DFT results

Calculations on FeCo₃ (No. 123) with r²SCAN yield a bulk modulus B_0 of 199 GPa.
Calculations on In3Te2S (Imm2) with r²SCAN yield a bulk modulus B_0 of 36 GPa.
Calculations on NaCu₃HfTiO₆ (No. 182) with r²SCAN yield a bulk modulus B_0 of 129 GPa.
Calculations on BeFeSiO4 (R-3) with r2SCAN+U yield a bulk modulus B_0 of 127 GPa.
With r²SCAN, we obtain for WReB4 (Pmma) a bulk modulus B_0 of 339 GPa.
With r²SCAN, we obtain for Ti₄GeB₄N (No. 187) a bulk modulus B_0 of 220 GPa.
With GGA-PBEsol, we obtain for Pt₄ZnSi₃ (No. 146) a bulk modulus B_0 of 185 GPa.
With r²SCAN, we obtain for NaHg2InTe4 (I-4) a bulk modulus B_0 of 31 GPa.
Calculations on Li₁₈BeCl₂₀ (No. 111) with r²SCAN yield a bulk modulus B_0 of 25 GPa.
Calculations on Sr2Rh3Ir2B4 (Fddd) with r²SCAN yield a bulk modulus B_0 of 174 GPa.
With r2SCAN+D4, we obtain for W₂SeS₃ (No. 187) a bulk modulus B_0 of 56 GPa.
With r²SCAN, we obtain for Cs₄BaSr₃Sb₃AsO₁₂ (No. 146) a bulk modulus B_0 of 31 GPa.
Calculations on CsMoBr₄ (No. 10) with r²SCAN yield a bulk modulus B_0 of 9 GPa.
With r²SCAN, we obtain for KSr₂Ca₂Pt₄Zn₂P₆ (No. 164) a bulk modulus B_0 of 80 GPa.
With r2SCAN+U, we obtain for Rb4FeCrO8 (P21/m) a bulk modulus B_0 of 29 GPa.
With r²SCAN, we obtain for Mn₂NSe (No. 63) a bulk modulus B_0 of 33 GPa.
Calculations on chromium(II) fluoride (No. 14) with r2SCAN+U yield a bulk modulus B_0 of 66 GPa.
With r²SCAN, we obtain for Zr₃Nb₃O (No. 227) a bulk modulus B_0 of 146 GPa.
With r²SCAN, we obtain for SrGe₂O₅ (No. 55) a bulk modulus B_0 of 160 GPa.
With r²SCAN, we obtain for Cr2AlB2 (Cmmm) a bulk modulus B_0 of 206 GPa.
Calculations on Bi₅V₃O₁₅ (No. 1) with r2SCAN+U yield a bulk modulus B_0 of 60 GPa.
With r²SCAN, we obtain for α-tin monosulfide (No. 62) a bulk modulus B_0 of 26 GPa. In the lab, it shows a bulk modulus of 36.6 GPa (synchrotron powder XRD under pressure).
With r²SCAN, we obtain for Fe₃Ni₂Cu₃ (No. 123) a bulk modulus B_0 of 176 GPa.
Calculations on Be2Si5N8 (Pmn21) with r²SCAN yield a bulk modulus B_0 of 217 GPa.
With r²SCAN, we obtain for MnNiAl₄ (No. 141) a bulk modulus B_0 of 122 GPa.
Calculations on Cu₃AsO₃ (No. 220) with r2SCAN+U yield a bulk modulus B_0 of 23 GPa.
Calculations on LuSc₂Ir₃ (No. 65) (without spin polarization) with r²SCAN yield a bulk modulus B_0 of 173 GPa.
Calculations on ScHf₃S₆ (No. 12) with r2SCAN+rVV10 yield a bulk modulus B_0 of 80 GPa.
With r²SCAN, we obtain for Cu₂SiSe₃ (No. 9) a bulk modulus B_0 of 72 GPa.
With r²SCAN, we obtain for Cu2GaAlO4 (C2/m) a bulk modulus B_0 of 181 GPa.
With r2SCAN+rVV10, we obtain for CsK₂P (No. 225) a bulk modulus B_0 of 20 GPa.
With r²SCAN, we obtain for Li₂MgHfNb₂W₃O₁₈ (No. 143) a bulk modulus B_0 of 106 GPa.